C4H12Br4PtS2 (P21/c): theory against experiment

Volume
- calculated, r2SCAN+rVV10: 13.52 Å³/atom
- measured: 13.75 Å³/atom (100 K, diffraction)